Crystal; Space group; System; Functional; Remark; Result; experiment
epsilon-cobalt; P4132; -1.5% biaxial strain in the (110) plane; PET-OMat-S (machine-learned potential); -; volume per atom 10.9 Å³ per atom; unstrained Co (Fm-3m): volume 11.13 Å³/atom (291 K, diffraction)
MgV2O2F8; C2/m; +1% biaxial strain in the (001) plane; rev-vdW-DF2; doubtful; directionally averaged hole effective mass (harmonic mean) 8.920 mₑ; -
W5Mo3 intermetallic; P4/mmm; -; r²SCAN; -; volume per atom 15.8 Å³ per atom; -
InSb2Se4; Cm; R3m order; rev-vdW-DF2; -; volume per atom 26.6 Å³ per atom; -
rhenium gallium carbide (Re2GaC); P-6m2; -; PET-OMAD-S (machine-learned potential); -; Debye temperature from elastic constants 423.3 K; -
MoPt2Cu intermetallic; I4/mmm; -; vdW-DF-C09; doubtful: it includes the strain energy of another functional's geometry; heat of formation -0.17 eV/atom; -
manganese cobalt germanide (Mn2CoGe); F-43m; at 16 GPa; PBEsol; -; computed band gap 0.00 eV; -
molybdenum tin selenide (MoSn3Se8); P-3m1; -; PBEsol+DMFT; -; computed band gap 0.00 eV; -
Cs2PdS2; Cmc21; -1.2% biaxial strain in the (100) plane; GW (G0W0@PBE); -; computed smallest direct gap 2.454 eV; -
Sn2GeSSe5; P3m1; -; r²SCAN+rVV10; -; B0 34 GPa; -
Mg4LaAl3; P4/mmm; -1% biaxial strain in the (100) plane; LDA; -; density of states N(E) averaged over approximately EF ± 0.2 eV 0.360 states/eV per atom; -
strontium silver sulfide (SrAg2S2); I4/mmm; -; PBEsol; -; "lattice parameter along the a axis 3.921 Å; c 13.32 Å; mass per unit volume 5.959 g/cc; average nearest-neighbour interatomic distance 2.756 Å"; -
Ni3PdInBi intermetallic; P-6m2; -; PET-OMat-S (machine-learned potential); -; volume per atom 16.0 Å³ per atom; -
lanthanum indium selenide (La6InSe8); Fm-3m; -; r²SCAN; -; lowest zone-center optical phonon frequency (negative if imaginary) 52.31 cm⁻¹; -
Y2Pt; Pnma; +2% biaxial strain in the (100) plane, other dimensions held; r²SCAN; -; "density of states N(E) averaged over approximately EF ± 0.4 eV 0.904 states/eV per atom; strain energy 10.07 meV atom⁻¹; average in-plane stress (tensile positive) 3.111 GPa"; -
PtPd2In intermetallic; P4/mmm; -; r²SCAN; -; Debye temperature from elastic constants 263.5 K; -
lead hafnium selenide (Pb2HfSe4); I4/mmm; -; PBEsol; -; computed band gap 0.17 eV; -
C34H42N6NiS4; P-1; at 0.5 GPa; rVV10; doubtful: the cell isn't fully relaxed; volume per atom 9.6 Å³ per atom; C34H42N6NiS4 (P-1) at ambient pressure: volume 10.96 Å³/atom (296 K, diffraction)
C7H11NO4; P21; -; HSE06+D3(BJ); -; volume per atom 8.0 Å³ per atom; volume 8.09 Å³/atom (100 K, diffraction)
manganese germanium nitride; P63/mmc; -; PBEsol; -; "density of states N(E) averaged over approximately EF ± 0.2 eV 0.470 states/eV per atom; spin polarisation near the Fermi level 24.26 %; Voigt–Reuss–Hill shear modulus 102.8 GPa; modulus of elasticity (Hill average) 258.4 GPa; C11 261.6 GPa; C12 78.68 GPa"; -
hafnium titanium nitride (Hf4TiN4); I4/m; -; r²SCAN; -; heat of formation -1.80 eV/atom; -
Sc5Ag4Al; P4/mmm; -; PBEsol; -; volume per atom 19.3 Å³ per atom; -
V2PdLi intermetallic; P4/mmm; -; r²SCAN+SOC; doubtful; avg. Fermi velocity vF 3.334 10⁵ m/s; -
Li4HF3; Pm-3m; -1.5% uniaxial strain along [111]; WC; -; volume per atom 8.1 Å³ per atom; -
fcc argon; Fm-3m; at 1.5 GPa; sX-LDA; -; "computed smallest direct gap 9.875 eV; directionally averaged hole effective mass (harmonic mean) 2.126 mₑ"; Ar (solid, Fm-3m) at ambient pressure: band gap 14.16 eV
indium gallium selenide (In5Ga3Se8); P3m1; -1% uniaxial strain along [11-20]; r²SCAN+D3(BJ); -; average lateral strain 0.236 %; -
Re3MoS4Te4; R3m; -; MS0; -; density of states N(E) averaged over approximately EF ± 0.4 eV 0.301 states/eV per atom; -
D019 WCo3; P63/mmc; no spin; PBEsol; -; volume per atom 11.1 Å³ per atom; WCo3 (P63/mmc): volume 11.69 Å³/atom (diffraction)
Ca2NbO4; I4/mmm; -; HSE06; -; computed band gap 0.00 eV; -
zinc(II) oxide; Pm-3m; -; r²SCAN; -; heat of formation -0.89 eV/atom; ZnO (hexagonal, P63mc): formation enthalpy -348 kJ/mol (293 K)
Co7Pd2 intermetallic; P-62m; -; r²SCAN; -; heat of formation 0.11 eV/atom; -
molybdenum rhenium selenide (MoReSe4); P-6m2; -; r²SCAN; -; computed band gap 0.00 eV; -